Relaxed structures from a DFT study of K on Y's site in YOF (R-3m)

They can include metastable forms and reference structures, such as a clean host or a free molecule. Learned potentials proposed many of the starting structures, and made any amorphous part.

A periodic cell (F44KO44Y43), relaxed in r2SCAN:
132
Lattice="-1.8981 -1.0959 12.5995 -11.3886 2.1917 -6.2998 3.7962 -10.9587 -6.2998" pbc="T T T"
O -8.118 -8.499 -9.899
O -5.48 -7.572 -8.655
O -7.578 -4.367 -8.615
Y -3.781 -8.788 -8.038
Y -5.673 -5.493 -8.022
K -7.409 -8.888 -7.619
F -1.901 -9.888 -6.993
F -9.47 -3.323 -6.978
F -3.742 -6.544 -6.934
F -7.614 -6.441 -6.917
F -0.092 -8.716 -5.678
F -3.744 -8.725 -5.57
F -9.553 -5.476 -5.597
F -5.663 -5.484 -5.59
F -1.864 -5.468 -5.596
F -7.555 -2.216 -5.637
F -7.582 -8.782 -5.27
F -9.888 1.312 -5.344
Y 1.719 -9.774 -4.806
Y -1.944 -9.862 -4.558
Y -7.58 -6.579 -4.553
Y -3.776 -6.574 -4.553
Y -9.484 -3.31 -4.556
Y -5.681 -3.303 -4.563
Y -7.571 -0.037 -4.55
Y -5.689 -9.875 -4.523
Y -0.014 -6.544 -4.548
O -9.459 -1.122 -4.059
O -5.645 -7.655 -3.971
O -1.873 -7.673 -3.981
O 1.865 -7.678 -4.019
O -7.586 -4.386 -4.005
O -3.782 -4.384 -3.996
O -5.681 -1.118 -4.014
O 2.223 -10.081 -2.66
O -5.685 -9.877 -2.27
O -1.9 -9.883 -2.262
O -7.586 -6.582 -2.285
O -3.759 -6.58 -2.264
O 0.029 -6.579 -2.256
O -9.482 -3.313 -2.281
O -5.684 -3.302 -2.283
O -1.895 -3.296 -2.279
O -11.382 -0.258 -2.344
O -7.57 -0.029 -2.326
O -3.798 -0.011 -2.303
Y 1.983 -7.64 -1.759
Y -9.478 -7.67 -1.744
Y -5.682 -7.676 -1.729
Y -1.872 -7.678 -1.743
Y -7.583 -4.391 -1.73
Y -3.787 -4.394 -1.729
Y 0.007 -4.385 -1.714
Y -9.476 -1.124 -1.726
Y -5.694 -1.106 -1.739
Y -1.897 -1.117 -1.746
F 0.303 -8.956 -0.934
F -7.563 -8.783 -0.69
F -3.803 -8.757 -0.663
F -9.499 -5.522 -0.667
F -5.695 -5.501 -0.689
F -1.889 -5.484 -0.66
F -7.581 -2.198 -0.679
F -3.777 -2.181 -0.673
F 0.02 -2.22 -0.687
F -9.228 0.939 -0.55
F -1.77 -7.747 0.6
F -0.046 -10.919 0.706
F -9.501 -7.777 0.689
F -5.719 -7.667 0.717
F -7.602 -4.372 0.664
F -3.833 -4.387 0.67
F -0.001 -4.389 0.711
F -9.518 -1.161 0.733
F -5.708 -1.104 0.685
F -1.836 -1.054 0.678
Y -3.798 -8.792 1.712
Y -9.493 -5.466 1.721
Y -5.691 -5.471 1.725
Y -1.904 -5.501 1.732
Y -7.613 -2.194 1.741
Y -3.827 -2.211 1.713
Y 0.014 -8.774 1.76
Y -7.534 -8.68 1.797
Y -0.056 -2.301 1.81
Y -11.388 -2.209 1.755
O -5.665 -9.905 2.221
O -3.775 -6.605 2.25
O -1.917 -9.864 2.286
O 1.876 -9.851 2.316
O -0.012 -6.569 2.308
O -7.607 -6.513 2.265
O -9.485 -3.307 2.307
O -5.726 -3.289 2.291
O -1.967 -3.325 2.256
O -11.398 -0.049 2.346
O -7.59 -0.013 2.309
O -3.835 0.015 2.266
O -3.809 -8.77 3.99
O -0.011 -8.764 4.004
O -5.673 -5.489 3.986
O -1.914 -5.488 4.006
O -11.374 -2.219 4.039
O -3.814 -2.235 3.961
O -7.62 -2.179 4.051
Y -1.928 -9.857 4.516
Y -3.796 -0.108 4.53
Y -3.798 -6.589 4.558
Y -0.013 -6.573 4.571
Y -9.49 -3.295 4.581
Y -5.705 -3.311 4.564
Y -1.896 -3.312 4.582
Y -11.412 -0.003 4.574
Y -7.592 0.002 4.587
F -0.044 -10.941 5.53
F -1.902 -7.664 5.602
F -7.568 -4.404 5.609
F -3.814 -4.39 5.624
F -5.639 -1.128 5.584
F -0.014 -4.458 5.669
F -2.048 -1.156 5.683
F -9.619 -1.027 5.713
F -7.546 -0.048 6.948
F -0.008 -6.607 7.01
F -5.694 -3.292 6.985
F -1.89 -3.321 7.011
Y -3.792 -4.389 8.038
Y -5.686 -1.108 8.031
Y -1.901 -1.102 8.047
O -1.902 -5.484 8.624
O -3.796 -2.203 8.592
O -1.91 -1.098 10.324

A periodic cell (F44KO44Y43, charge +2, atomic moments summing to 1.7 μB), relaxed in r2SCAN with forces of up to 0.19 eV/Å left:
132
Lattice="-1.8981 -1.0959 12.5995 -11.3886 2.1917 -6.2998 3.7962 -10.9587 -6.2998" pbc="T T T"
O -7.525 -8.758 -10.562
O -5.564 -7.523 -8.684
O -7.58 -4.331 -8.596
Y -3.72 -8.804 -8.016
K -7.642 -8.754 -7.92
Y -5.733 -5.358 -7.939
F -1.862 -9.862 -6.977
F -3.791 -6.574 -6.989
F -7.55 -6.419 -6.923
F -9.508 -3.222 -6.939
F -3.796 -8.761 -5.645
F 0.031 -8.734 -5.62
F -1.891 -5.472 -5.605
F -9.51 -5.432 -5.598
F -5.63 -5.417 -5.582
F -7.628 -2.135 -5.559
F -7.579 -8.737 -5.439
Y -5.679 -9.822 -4.601
Y -1.898 -9.829 -4.569
Y -7.568 -6.561 -4.566
Y -3.771 -6.555 -4.554
Y 0.009 -6.563 -4.569
Y -7.513 0.009 -4.562
Y 1.91 -9.806 -4.542
Y -9.471 -3.273 -4.547
Y -5.673 -3.275 -4.537
O 1.934 -7.582 -4.06
O -1.883 -7.661 -4.012
O -5.648 -7.631 -4.011
O -7.592 -4.356 -4
O -3.779 -4.371 -3.957
O -5.646 -1.088 -4.007
O -9.527 -0.981 -3.924
O 1.716 -9.725 -2.368
O -1.879 -9.857 -2.304
O -5.655 -9.827 -2.327
O -3.763 -6.562 -2.279
O 0.011 -6.58 -2.285
O -7.53 -6.545 -2.253
O -9.458 -3.267 -2.272
O -5.676 -3.292 -2.283
O -7.494 -0.018 -2.301
O -3.753 0.014 -2.285
O -1.876 -3.28 -2.24
Y 0.021 -10.92 -1.742
Y -5.641 -7.654 -1.745
Y -1.873 -7.677 -1.742
Y 1.907 -7.66 -1.728
Y -9.462 -7.638 -1.721
Y -7.554 -4.39 -1.72
Y -3.762 -4.378 -1.719
Y 0.02 -4.409 -1.746
Y -9.298 -1.147 -1.676
Y -5.614 -1.101 -1.745
Y -1.871 -1.066 -1.749
F 0.077 -2.152 -0.813
F -9.437 0.996 -0.777
F -7.565 -8.754 -0.717
F -3.767 -8.766 -0.671
F -9.492 -5.433 -0.695
F -7.547 -2.202 -0.682
F -3.822 -2.202 -0.675
F -0.039 -8.749 -0.628
F -1.897 -5.505 -0.65
F -5.541 -5.393 -0.569
F 0.024 -10.933 0.712
F -5.683 -7.652 0.671
F -1.896 -7.667 0.732
F -9.434 -7.581 0.672
F -7.579 -4.43 0.701
F -0.085 -4.303 0.725
F -1.9 -1.306 0.714
F -9.461 -1.131 0.675
F -5.71 -1.084 0.683
F -3.466 -4.204 0.964
Y 0.227 -2.041 1.379
Y -7.574 -8.746 1.606
Y -3.786 -8.793 1.737
Y 0.03 -8.777 1.745
Y -1.872 -5.637 1.723
Y -9.477 -5.447 1.739
Y -7.61 -2.179 1.746
Y -3.93 -2.086 1.699
Y -5.68 -5.477 1.781
Y -11.369 -2.185 1.763
O -3.807 0.01 2.249
O -5.703 -9.851 2.31
O -1.882 -9.854 2.304
O 1.911 -9.81 2.326
O -3.796 -6.599 2.301
O 0.023 -6.561 2.314
O -9.482 -3.275 2.297
O -5.721 -3.281 2.266
O -11.357 -0.004 2.255
O -7.58 0.014 2.276
O -7.543 -6.613 2.36
O -1.5 -3.082 2.64
O -0.689 -2.315 3.439
O -3.802 -2.247 3.949
O -3.78 -8.781 4.021
O 0.011 -8.742 4.038
O -5.695 -5.443 4.039
O -1.94 -5.418 3.994
O -11.37 -2.179 3.996
O -7.586 -2.175 3.996
Y -11.325 0.037 4.472
Y -7.57 0.02 4.548
Y -1.862 -9.856 4.579
Y -3.831 -6.612 4.584
Y 0.019 -6.564 4.567
Y -9.496 -3.252 4.573
Y -5.739 -3.257 4.568
Y -2.147 -3.366 4.882
F 0 -4.042 5.437
F -1.89 -7.619 5.596
F -7.621 -4.323 5.646
F -9.432 -1.091 5.579
F -5.668 -1.093 5.611
F 0.044 -10.997 5.653
F -3.889 -4.416 5.697
F -2.005 -1.229 5.694
F 0.008 -6.415 6.898
F -11.226 0.009 6.867
F -5.688 -3.28 7
F -7.58 0.007 6.998
F -1.914 -3.371 7.088
Y -5.652 -1.085 8.026
Y -3.807 -4.392 8.117
Y -1.869 -1.04 8.05
O -1.89 -5.495 8.62
O -3.772 -2.187 8.604
O -1.863 -1.059 10.3

A periodic cell (F44KO44Y43, charge -1, atomic moments summing to 0.8 μB), relaxed in r2SCAN:
132
Lattice="-1.8981 -1.0959 12.5995 -11.3886 2.1917 -6.2998 3.7962 -10.9587 -6.2998" pbc="T T T"
O -7.593 -8.78 -10.428
O -5.522 -7.579 -8.698
O -7.589 -4.374 -8.629
Y -3.802 -8.777 -8.047
Y -5.694 -5.487 -8.048
K -7.588 -8.771 -7.812
F -1.894 -9.874 -6.995
F -3.769 -6.564 -6.963
F -9.48 -3.295 -6.986
F -7.585 -6.414 -6.92
F -0.024 -8.757 -5.622
F -3.767 -8.745 -5.601
F -9.523 -5.478 -5.594
F -5.647 -5.467 -5.598
F -1.884 -5.469 -5.611
F -7.565 -2.217 -5.638
F -9.522 1.108 -5.611
F -7.593 -8.773 -5.381
Y -5.698 -9.868 -4.577
Y -1.919 -9.868 -4.573
Y 1.806 -9.816 -4.568
Y -7.588 -6.586 -4.575
Y -3.777 -6.572 -4.564
Y -0.001 -6.563 -4.567
Y -9.477 -3.314 -4.571
Y -5.678 -3.298 -4.577
Y -7.574 -0.019 -4.593
O 1.898 -7.628 -4.055
O -9.445 -1.132 -4.06
O -5.657 -7.658 -4
O -1.884 -7.672 -4.003
O -7.579 -4.386 -4.014
O -3.779 -4.379 -4.005
O -5.675 -1.109 -4.03
O 1.734 -9.775 -2.396
O -11.388 -0.194 -2.403
O -5.69 -9.868 -2.294
O -1.908 -9.868 -2.3
O -7.591 -6.58 -2.294
O -3.78 -6.572 -2.285
O 0.005 -6.576 -2.293
O -9.486 -3.307 -2.297
O -5.687 -3.294 -2.301
O -1.89 -3.291 -2.291
O -7.571 -0.016 -2.337
O -3.793 -0.003 -2.299
Y -5.685 -7.673 -1.75
Y -9.488 -1.094 -1.752
Y -5.694 -1.1 -1.756
Y -9.494 -7.671 -1.735
Y -1.884 -7.68 -1.737
Y 1.911 -7.684 -1.743
Y -7.588 -4.388 -1.745
Y -3.787 -4.386 -1.741
Y 0.007 -4.396 -1.739
Y -1.894 -1.1 -1.735
F -7.573 -8.764 -0.705
F -3.792 -8.772 -0.693
F -0.021 -8.761 -0.663
F -9.492 -5.496 -0.686
F -5.696 -5.483 -0.703
F -1.893 -5.483 -0.687
F -7.591 -2.193 -0.707
F -3.787 -2.192 -0.694
F 0 -2.213 -0.699
F -9.345 1.007 -0.629
F -0.031 -10.939 0.705
F -9.489 -7.729 0.694
F -5.673 -7.661 0.675
F -1.908 -7.672 0.686
F -7.593 -4.366 0.656
F -3.815 -4.399 0.659
F 0.002 -4.418 0.678
F -9.498 -1.135 0.694
F -5.717 -1.107 0.656
F -1.868 -1.078 0.688
Y -3.783 -8.776 1.729
Y -0.007 -8.762 1.742
Y -7.502 -8.721 1.728
Y -9.491 -5.47 1.713
Y -5.695 -5.465 1.722
Y -1.916 -5.497 1.734
Y 0.003 -2.305 1.725
Y -11.386 -2.201 1.733
Y -7.602 -2.193 1.718
Y -3.811 -2.199 1.708
O -5.648 -9.894 2.237
O -7.59 -6.53 2.239
O -1.941 -3.319 2.239
O -3.844 -0.026 2.242
O -1.903 -9.868 2.295
O 1.868 -9.852 2.308
O -3.806 -6.581 2.288
O -0.011 -6.57 2.298
O -9.488 -3.29 2.284
O -5.709 -3.289 2.271
O -11.39 -0.037 2.306
O -7.593 -0.01 2.286
O -3.792 -8.768 4.002
O -0.013 -8.761 4.019
O -5.687 -5.473 3.993
O -1.911 -5.486 4.005
O -11.383 -2.21 4.015
O -7.593 -2.195 3.997
O -3.811 -2.209 3.964
Y -5.691 -3.289 4.549
Y -1.905 -9.862 4.559
Y -3.806 -6.58 4.562
Y -0.009 -6.566 4.563
Y -9.483 -3.303 4.554
Y -1.9 -3.283 4.553
Y -11.384 -0.01 4.563
Y -7.589 -0.007 4.556
Y -3.789 -0.011 4.553
F -0.016 -10.954 5.597
F -1.906 -7.67 5.614
F -7.579 -4.385 5.603
F -3.802 -4.386 5.612
F -0.001 -4.403 5.628
F -9.493 -1.1 5.609
F -5.69 -1.112 5.604
F -2.044 -1.18 5.677
F -0.006 -6.566 6.971
F -5.682 -3.294 6.975
F -1.892 -3.327 7.002
F -7.564 -0.015 6.96
Y -3.786 -4.383 8.033
Y -5.684 -1.102 8.025
Y -1.895 -1.098 8.029
O -1.897 -5.485 8.599
O -3.796 -2.199 8.595
O -1.896 -1.101 10.319

A periodic cell (F44KO44Y43, charge +1, atomic moments summing to 0.8 μB), relaxed in r2SCAN with forces of up to 0.10 eV/Å left:
132
Lattice="-1.8981 -1.0959 12.5995 -11.3886 2.1917 -6.2998 3.7962 -10.9587 -6.2998" pbc="T T T"
O -8.084 -8.519 -9.893
O -5.509 -7.592 -8.712
O -7.575 -4.348 -8.626
Y -3.78 -8.787 -8.065
Y -5.68 -5.502 -8.055
K -7.368 -8.912 -7.597
F -1.907 -9.884 -7.006
F -3.767 -6.561 -6.971
F -7.664 -6.462 -6.975
F -9.469 -3.283 -6.983
F -0.094 -8.717 -5.698
F -7.542 -2.214 -5.655
F -3.739 -8.724 -5.581
F -9.578 -5.464 -5.623
F -5.686 -5.491 -5.629
F -1.878 -5.479 -5.616
F -7.586 -8.777 -5.277
F -9.908 1.324 -5.307
Y 1.684 -9.749 -4.882
Y -1.953 -9.859 -4.56
Y -7.576 -6.579 -4.571
Y -3.781 -6.569 -4.582
Y -0.024 -6.537 -4.558
Y -5.681 -3.302 -4.582
Y -7.558 -0.044 -4.566
Y -5.686 -9.873 -4.544
Y -9.473 -3.326 -4.548
O -9.443 -1.149 -4.077
O -5.646 -7.652 -3.998
O -1.869 -7.673 -3.991
O 1.857 -7.726 -3.98
O -7.583 -4.391 -4.018
O -3.788 -4.383 -4.021
O -5.68 -1.118 -4.022
O 2.365 -10.158 -2.776
O -11.377 -0.234 -2.391
O -5.695 -9.87 -2.294
O -1.934 -9.883 -2.262
O -7.583 -6.584 -2.305
O -3.76 -6.574 -2.294
O 0.012 -6.541 -2.263
O -9.474 -3.316 -2.274
O -5.682 -3.296 -2.295
O -1.902 -3.281 -2.306
O -7.571 -0.026 -2.349
O -3.802 -0.007 -2.312
Y -9.468 -7.67 -1.764
Y -5.675 -7.666 -1.76
Y -1.891 -7.663 -1.763
Y -1.902 -1.111 -1.771
Y 1.955 -7.516 -1.708
Y -7.576 -4.393 -1.736
Y -3.79 -4.389 -1.747
Y -0.011 -4.356 -1.748
Y -9.47 -1.121 -1.739
Y -5.695 -1.103 -1.746
F 0.389 -9.001 -1.07
F -7.555 -8.782 -0.702
F -3.805 -8.747 -0.681
F -9.494 -5.553 -0.659
F -5.694 -5.496 -0.71
F -1.907 -5.474 -0.675
F -7.566 -2.18 -0.685
F -3.754 -2.162 -0.668
F 0.021 -2.217 -0.695
F -9.205 0.932 -0.561
F -1.735 -7.76 0.567
F -7.604 -4.365 0.649
F -0.071 -10.899 0.674
F -9.507 -7.833 0.722
F -5.686 -7.651 0.685
F -3.838 -4.374 0.658
F 0.003 -4.419 0.683
F -9.522 -1.161 0.71
F -5.675 -1.08 0.698
F -1.792 -1.023 0.717
Y -3.774 -8.789 1.69
Y -7.443 -8.665 1.721
Y -9.487 -5.463 1.717
Y -5.682 -5.457 1.704
Y -1.906 -5.507 1.719
Y -0.018 -2.386 1.745
Y -11.389 -2.203 1.73
Y -7.616 -2.19 1.723
Y -3.82 -2.209 1.712
Y 0.013 -8.77 1.776
O -5.636 -9.901 2.193
O -3.766 -6.605 2.23
O -7.6 -6.51 2.234
O -1.962 -3.331 2.234
O -1.913 -9.863 2.277
O 1.873 -9.846 2.301
O -0.01 -6.57 2.311
O -9.488 -3.303 2.288
O -5.725 -3.284 2.276
O -11.402 -0.045 2.317
O -7.597 -0.01 2.293
O -3.79 0.051 2.311
O -3.809 -8.767 3.972
O -0.009 -8.766 4.005
O -5.679 -5.498 3.964
O -1.915 -5.484 3.994
O -11.383 -2.209 4.011
O -7.625 -2.174 4.033
O -3.827 -2.243 3.956
Y -1.94 -9.85 4.497
Y -3.799 -6.589 4.541
Y -5.719 -3.332 4.548
Y -11.415 0.001 4.536
Y -0.014 -6.569 4.569
Y -9.486 -3.273 4.563
Y -1.895 -3.307 4.557
Y -3.914 -0.141 4.586
Y -7.624 0.004 4.574
F -0.046 -10.941 5.504
F -1.904 -7.662 5.596
F -7.567 -4.408 5.586
F -3.818 -4.396 5.605
F -0.02 -4.447 5.649
F -5.678 -1.148 5.584
F -2.05 -1.097 5.625
F -9.633 -1.016 5.698
F -7.545 -0.047 6.931
F -0.006 -6.631 7.013
F -5.697 -3.293 6.971
F -1.9 -3.286 6.973
Y -3.802 -4.381 8.006
Y -5.699 -1.111 8.029
Y -1.906 -1.097 8.024
O -1.911 -5.473 8.588
O -3.801 -2.191 8.573
O -1.911 -1.096 10.303

A periodic cell (F44KO44Y43, charge +3, atomic moments summing to 0.8 μB), relaxed in r2SCAN with forces of up to 0.13 eV/Å left:
132
Lattice="-1.8981 -1.0959 12.5995 -11.3886 2.1917 -6.2998 3.7962 -10.9587 -6.2998" pbc="T T T"
O -7.538 -8.779 -10.583
O -5.416 -7.689 -8.734
O -7.59 -4.354 -8.584
Y -5.686 -5.455 -8.009
Y -3.691 -8.854 -7.91
K -7.576 -8.807 -7.947
F -3.784 -6.597 -6.951
F -7.529 -6.484 -6.964
F -1.829 -9.903 -6.94
F -9.497 -3.234 -6.916
F -9.318 1.089 -5.706
F -3.765 -8.787 -5.596
F 0.044 -8.759 -5.626
F -5.643 -5.459 -5.587
F -1.876 -5.51 -5.585
F -9.48 -5.445 -5.576
F -7.641 -2.14 -5.533
F -7.565 -8.762 -5.441
Y 1.925 -9.934 -4.685
Y -5.679 -9.849 -4.577
Y -7.543 -6.581 -4.563
Y -1.886 -9.86 -4.543
Y -3.774 -6.571 -4.535
Y -0.014 -6.595 -4.542
Y -9.468 -3.28 -4.504
Y -5.676 -3.308 -4.541
Y -7.531 -0.024 -4.529
O 1.897 -7.763 -3.956
O -5.637 -7.66 -3.994
O -1.872 -7.689 -3.983
O -7.592 -4.373 -3.986
O -3.779 -4.394 -3.957
O -5.655 -1.115 -4.006
O -9.543 -0.989 -3.877
O 1.797 -9.651 -2.436
O -1.868 -9.882 -2.278
O -5.662 -9.848 -2.304
O -7.526 -6.57 -2.261
O -3.75 -6.581 -2.258
O 0.035 -6.583 -2.265
O -5.668 -3.313 -2.28
O -7.481 -0.032 -2.285
O -3.757 -0.009 -2.292
O -9.457 -3.287 -2.243
O -1.88 -3.298 -2.245
Y -1.871 -1.093 -1.775
Y -9.45 -7.653 -1.745
Y -5.635 -7.673 -1.733
Y -1.867 -7.688 -1.717
Y -7.545 -4.415 -1.711
Y -3.765 -4.397 -1.709
Y 0.013 -4.41 -1.741
Y -5.605 -1.133 -1.738
Y 1.946 -7.575 -1.607
Y -9.281 -1.171 -1.635
F 0.068 -2.169 -0.803
F -7.577 -8.766 -0.706
F -3.755 -8.785 -0.658
F -9.484 -5.455 -0.694
F -7.524 -2.21 -0.668
F -3.814 -2.218 -0.664
F -9.411 0.942 -0.695
F 0.025 -8.779 -0.642
F -1.873 -5.517 -0.64
F -5.568 -5.421 -0.581
F 0.012 -10.954 0.702
F -5.681 -7.672 0.687
F -1.879 -7.685 0.728
F -9.501 -7.602 0.653
F -7.595 -4.408 0.698
F -0.051 -4.327 0.736
F -1.906 -1.277 0.695
F -9.461 -1.185 0.707
F -5.687 -1.105 0.718
F -3.508 -4.251 0.926
Y 0.236 -2.076 1.385
Y -7.61 -8.699 1.611
Y -1.865 -5.641 1.729
Y -3.928 -2.136 1.726
Y -3.777 -8.781 1.761
Y 0.031 -8.799 1.754
Y -9.462 -5.464 1.752
Y -5.691 -5.492 1.767
Y -11.368 -2.211 1.782
Y -7.605 -2.2 1.762
O -1.882 -9.866 2.305
O 1.916 -9.832 2.31
O -7.6 -6.563 2.307
O -3.781 -6.61 2.312
O 0.026 -6.583 2.329
O -9.481 -3.304 2.318
O -5.716 -3.311 2.286
O -11.356 -0.032 2.269
O -7.572 -0.005 2.301
O -3.771 -0.017 2.296
O -5.758 -9.805 2.375
O -1.61 -3.116 2.556
O -0.863 -2.272 3.35
O -3.774 -8.809 4.039
O 0.018 -8.761 4.038
O -5.698 -5.492 4.029
O -1.929 -5.422 4.005
O -11.369 -2.201 4.009
O -7.584 -2.196 4.014
O -3.841 -2.246 3.998
Y -11.329 0.018 4.49
Y -1.861 -9.874 4.573
Y -3.825 -6.636 4.594
Y 0.024 -6.594 4.581
Y -9.481 -3.267 4.589
Y -5.758 -3.301 4.589
Y -7.586 0.003 4.567
Y -3.824 -0.001 4.581
Y -2.158 -3.375 4.885
F -0.004 -4.017 5.426
F 0.036 -11.02 5.611
F -1.882 -7.635 5.6
F -7.623 -4.381 5.639
F -9.427 -1.112 5.596
F -5.7 -1.087 5.634
F -3.892 -4.455 5.698
F -1.993 -1.191 5.661
F 0.008 -6.531 6.967
F -5.695 -3.3 6.999
F -1.914 -3.374 7.08
F -7.648 0.027 7.064
Y -5.665 -1.105 8.035
Y -1.86 -1.064 8.047
Y -3.81 -4.414 8.112
O -1.89 -5.516 8.622
O -3.777 -2.205 8.59
O -1.861 -1.08 10.294

A periodic cell (F44KO44Y43, charge +3, atomic moments summing to 0.9 μB), relaxed in r2SCAN with forces of up to 0.11 eV/Å left:
132
Lattice="-1.8981 -1.0959 12.5995 -11.3886 2.1917 -6.2998 3.7962 -10.9587 -6.2998" pbc="T T T"
O -7.539 -8.778 -10.583
O -5.417 -7.689 -8.734
O -7.59 -4.354 -8.584
Y -5.686 -5.455 -8.008
Y -3.691 -8.854 -7.91
K -7.575 -8.808 -7.945
F -3.784 -6.597 -6.951
F -7.529 -6.483 -6.964
F -1.829 -9.904 -6.94
F -9.497 -3.235 -6.916
F -9.318 1.09 -5.706
F -3.764 -8.787 -5.596
F 0.043 -8.759 -5.625
F -5.643 -5.459 -5.587
F -1.876 -5.51 -5.584
F -9.479 -5.445 -5.576
F -7.641 -2.14 -5.533
F -7.565 -8.762 -5.44
Y 1.924 -9.933 -4.685
Y -5.679 -9.849 -4.576
Y -7.543 -6.581 -4.562
Y -1.887 -9.86 -4.543
Y -3.774 -6.571 -4.535
Y -0.015 -6.595 -4.542
Y -9.468 -3.281 -4.504
Y -5.676 -3.308 -4.54
Y -7.531 -0.024 -4.528
O 1.896 -7.762 -3.956
O -5.636 -7.66 -3.993
O -1.872 -7.689 -3.983
O -7.592 -4.373 -3.986
O -3.78 -4.394 -3.957
O -5.655 -1.115 -4.006
O -9.543 -0.989 -3.877
O 1.797 -9.651 -2.437
O -1.868 -9.881 -2.278
O -5.662 -9.848 -2.304
O -7.526 -6.57 -2.261
O -3.75 -6.581 -2.258
O 0.035 -6.583 -2.265
O -5.668 -3.313 -2.28
O -7.481 -0.033 -2.285
O -3.757 -0.009 -2.292
O -9.457 -3.287 -2.243
O -1.88 -3.298 -2.245
Y -1.871 -1.093 -1.775
Y -9.45 -7.653 -1.745
Y -5.635 -7.673 -1.733
Y -1.867 -7.688 -1.717
Y -7.545 -4.415 -1.712
Y -3.765 -4.397 -1.709
Y 0.013 -4.41 -1.741
Y -5.605 -1.133 -1.738
Y 1.946 -7.575 -1.607
Y -9.281 -1.172 -1.634
F 0.068 -2.168 -0.803
F -7.577 -8.766 -0.707
F -3.755 -8.784 -0.659
F -9.484 -5.455 -0.694
F -7.524 -2.21 -0.668
F -3.814 -2.218 -0.664
F -9.41 0.941 -0.694
F 0.025 -8.78 -0.643
F -1.873 -5.517 -0.641
F -5.568 -5.421 -0.581
F 0.012 -10.954 0.702
F -5.681 -7.672 0.686
F -1.878 -7.685 0.727
F -9.5 -7.602 0.653
F -7.595 -4.408 0.697
F -0.051 -4.327 0.735
F -1.906 -1.277 0.695
F -9.461 -1.185 0.707
F -5.688 -1.105 0.718
F -3.508 -4.251 0.926
Y 0.236 -2.077 1.385
Y -7.609 -8.698 1.611
Y -1.865 -5.642 1.728
Y -3.929 -2.135 1.725
Y -3.777 -8.781 1.761
Y 0.031 -8.799 1.754
Y -9.462 -5.463 1.752
Y -5.691 -5.492 1.767
Y -11.368 -2.211 1.783
Y -7.605 -2.2 1.762
O -1.882 -9.866 2.305
O 1.916 -9.832 2.31
O -7.6 -6.563 2.307
O -3.781 -6.611 2.312
O 0.027 -6.583 2.329
O -9.481 -3.304 2.318
O -5.716 -3.311 2.286
O -11.356 -0.032 2.269
O -7.572 -0.006 2.301
O -3.772 -0.017 2.296
O -5.758 -9.805 2.375
O -1.609 -3.115 2.557
O -0.862 -2.271 3.351
O -3.774 -8.809 4.038
O 0.018 -8.761 4.038
O -5.698 -5.492 4.029
O -1.929 -5.422 4.005
O -11.369 -2.201 4.009
O -7.584 -2.196 4.014
O -3.841 -2.246 3.998
Y -11.329 0.018 4.49
Y -1.861 -9.874 4.572
Y -3.824 -6.636 4.594
Y 0.024 -6.594 4.581
Y -9.481 -3.267 4.589
Y -5.759 -3.301 4.589
Y -7.586 0.003 4.567
Y -3.824 -0.001 4.581
Y -2.158 -3.376 4.886
F -0.004 -4.017 5.426
F 0.036 -11.02 5.611
F -1.882 -7.635 5.6
F -7.623 -4.381 5.639
F -9.427 -1.112 5.595
F -5.7 -1.088 5.634
F -3.893 -4.455 5.698
F -1.994 -1.191 5.662
F 0.008 -6.53 6.967
F -5.696 -3.3 6.999
F -1.914 -3.375 7.081
F -7.648 0.027 7.064
Y -5.665 -1.105 8.035
Y -1.86 -1.063 8.047
Y -3.81 -4.414 8.112
O -1.89 -5.516 8.623
O -3.776 -2.205 8.59
O -1.861 -1.08 10.295

A periodic cell (F22KO22Y21), relaxed in r2SCAN with forces of up to 0.21 eV/Å left:
66
Lattice="7.5924 -6.5752 0 -7.5924 -2.1917 6.2998 -1.8981 -7.6711 -6.2998" pbc="T T T"
F 2.071 -11.935 -5.666
F 0.1 -8.743 -5.589
Y 4.016 -13.059 -4.855
Y 1.941 -9.851 -4.581
Y -1.889 -9.783 -4.52
O -1.858 -7.603 -4.165
O 0.004 -10.96 -4.097
O 1.969 -7.666 -3.986
O 3.899 -11.03 -3.918
O 2.729 -13.704 -3.292
O -1.869 -10.044 -2.355
O 1.894 -9.837 -2.35
O 0.094 -13.168 -2.294
O -5.692 -9.743 -2.315
O 0.213 -6.401 -2.255
O 5.723 -9.911 -2.155
Y -3.746 -10.902 -1.706
Y -0.006 -10.941 -1.742
Y 3.722 -10.812 -1.717
Y 5.759 -7.674 -1.711
Y 1.91 -7.629 -1.7
Y 0.137 -4.294 -1.748
K -1.808 -7.715 -1.563
Y -5.707 -7.682 -1.398
F -3.719 -6.35 -1.318
F -5.652 -11.961 -0.71
F -1.831 -12.048 -0.654
F 3.767 -8.765 -0.66
F 1.788 -11.938 -0.579
F 0.203 -8.847 -0.598
F -7.557 -8.745 -0.597
F 1.989 -5.325 -0.588
F 0.092 -2.163 -0.642
F -3.91 -8.894 -0.508
F -0.26 -4.558 0.513
F -1.786 -14.14 0.645
F 5.725 -7.698 0.647
F -3.617 -4.43 0.621
F 1.935 -7.585 0.719
F -3.73 -11.053 0.766
F -0.036 -10.912 0.779
F -5.671 -7.613 0.838
F -1.851 -7.614 0.91
Y 3.849 -8.82 1.731
Y 0.037 -8.749 1.74
Y 1.841 -5.418 1.723
Y -1.847 -12.036 1.787
Y -3.734 -8.753 1.813
Y -5.67 -5.432 1.757
Y -7.54 -8.749 1.859
O 3.761 -6.565 1.95
Y -1.897 -5.491 1.876
O 1.971 -9.845 2.266
O -7.551 -6.497 2.312
O 0.046 -6.522 2.342
O -1.905 -3.286 2.32
O -1.867 -9.874 2.372
O -3.798 -6.543 2.36
O 0.073 -8.751 4.016
O -5.627 -5.397 4.023
O -3.749 -8.744 4.091
O -1.849 -5.462 4.072
Y -3.77 -6.535 4.595
Y 0.096 -6.532 4.556
Y -5.63 -3.227 4.587
F -1.791 -7.671 5.528
